DFT results

Task: estimate the HSE06 result for As1 Br2 La3 S5 (Cc).
Answer: calculated least direct gap 3.20 eV and calculated band gap with spin-orbit coupling 3.08 eV
Measurements on it find a band gap of 2.83 eV (monoclinic, Pr3AsS5Cl2 type, powder, 300 K, UV-Vis diffuse reflectance).